DFT results

Calculations on HfGaSb (P4/nmm) with DFT (PBEsol) yield a calculated VBM–CBM gap of 0.0 eV.

With DD-r2SCANH, we obtain for Hf2TiSiO8 (I-4m2) (under 6 GPa) a calculated VBM–CBM gap of 6.7 eV.

Calculations on Nb5AlC2 (P-6m2) with hybrid DFT (HSE06) yield a calculated VBM–CBM gap of 0.0 eV.

Calculations on B2PAs (P-4m2) (-3.6% [100] uniaxial strain) with DFT (PBEsol) yield a calculated VBM–CBM gap of 0.5 eV.

Experimentally, SiC (8H, P63mc) at ambient pressure has a band gap of 2.86 eV (indirect, exciton gap). With HSE06+D3(BJ), we obtain for carborundum (Cmmm) (under 4 GPa) a calculated VBM–CBM gap of 0.0 eV.

Calculations on Pt2CuAl5 (Pm) with hybrid DFT (HSE06) yield a calculated VBM–CBM gap of 0.0 eV.

Experiment gives unstrained InTe (tetragonal TlSe-type, I4/mcm) a band gap of 0.4 eV (77 K, scanning tunnelling spectroscopy). With rev-vdW-DF2, we obtain for indium(II) telluride (R3m) (-4.5% biaxial strain parallel to (0001), zero out-of-plane strain) a calculated VBM–CBM gap of 0.3 eV.

With PBE0, we obtain for CaO3 (Aea2) (biaxially strained by +0.5% in the (001) plane) a calculated VBM–CBM gap of 5.4 eV.

With vdW-DF3-opt1, we obtain for In3AlSb2As2 (C2) a calculated VBM–CBM gap of 0.0 eV.

With hybrid DFT (HSE06), we obtain for Mg3MoP4 (Pmn2_1) (uniaxially strained by +1% along [100], zero transverse strain) a calculated VBM–CBM gap of 1.2 eV.

With hybrid DFT (HSE06), we obtain for ZrMo2SiC4 (P3m1) (-1% biaxial strain in the (10-10) plane) a calculated VBM–CBM gap of 0.0 eV.

With hybrid DFT (HSE06), we obtain for KLi2BN2 (I4/mmm) a calculated VBM–CBM gap of 4.4 eV.

With hybrid DFT (HSE06), we obtain for MgCu2Ga2S5 (Cm) a calculated VBM–CBM gap of 1.7 eV.

Calculations on LaCu2GaGe (I4mm) (in the LaRh2GaGe lattice) with WC yield a calculated VBM–CBM gap of 0.0 eV.

Calculations on InAl3As4 (P-43m) (-1.6% uniaxial strain along [001]) with DFT (r2SCAN) yield a calculated VBM–CBM gap of 1.8 eV.

Calculations on Cd3Sn3S4Se2 (P3m1) (in the Pb3Sn3S4Se2 lattice) with hybrid DFT (HSE06) yield a calculated VBM–CBM gap of 0.9 eV.

With evGW0@r2SCAN, we obtain for K3NaC4N4 (Pm) a calculated VBM–CBM gap of 9.8 eV.

With hybrid DFT (HSE06), we obtain for Ba3SnS4 (Pmm2) (under 6 GPa) a calculated VBM–CBM gap of 1.4 eV.

With SCAN, we obtain for Al2B3P5 (Imm2) a calculated VBM–CBM gap of 0.5 eV.

With DSH, we obtain for Ga2AlBN4 (P-42m) (sheared by +1.5% between the [100] and [001] axes) a calculated VBM–CBM gap of 4.7 eV.

Calculations on NbCu5 (F-43m) (in the ZrCu5 lattice) with hybrid DFT (HSE06) yield a calculated VBM–CBM gap of 0.0 eV.

Calculations on CdMg4S2Se3 (R3m) with DFT (r2SCAN) yield a calculated VBM–CBM gap of 2.7 eV.

With DFT (PBEsol), we obtain for Cu3Co (R-3m) a calculated VBM–CBM gap of 0.0 eV.

Calculations on MgZnAl (I4mm) with HSE12s yield a calculated VBM–CBM gap of 0.0 eV.